DFT results

Q: What does r²SCAN give for L12 Fe3Pt?
A: The atomic volume is 13.1 A^3/atom.
Measurements on it find a volume of 12.97 Å³/atom (diffraction).